1. Nb3AsP2 in Fdd2: LAK (remark: doubtful: it includes the strain energy of another functional's geometry) E_f -0.92 eV/atom
2. Hf2Zr3VN6 in P3m1: PET-OMAD-S (machine-learned potential) V/N 11.0 A^3/atom
3. Ta2Nb4AsP5 in Imm2, +1% uniaxial strain along [001]: DFT-r2SCAN lattice constant a 3.338 angstrom, cell length b 3.345 angstrom, c-axis lattice parameter 34.89 angstrom, density ρ 8.213 g/cm3, mean distance to the closest neighbouring atom 2.546 angstrom, shortest center-to-vertex distance in the Ta coordination polyhedron 2.526 angstrom
4. KAlHf2O6 in Fm-3m: DFT-r2SCAN (remark: doubtful: it includes the strain energy of another functional's geometry) E_f -2.57 eV/atom
5. Sb2SeTe2 in R3m, +2% uniaxial strain along [11-20], other dimensions held: vdW-DF-cx (remark: doubtful) calculated band-gap energy 0.18 eV; vs measured: unstrained Sb2SeTe2 (R-3m): band gap 0.34 eV (296 K, optical transmission)
6. Ta2O5 in Pmmn, +1.5% biaxial strain in the (100) plane, other dimensions held: DFT-PBE me* 0.52 m_e
7. TiO2 in Fd-3m, at 4.5 GPa: DFT-PBE V/N 23.6 A^3/atom; vs measured: TiO2 (P42/mnm) at ambient pressure: volume 10.41 Å³/atom (diffraction)
8. ScInN2 in R-3m, -1.2% biaxial strain in the (0001) plane: WC V/N 11.8 A^3/atom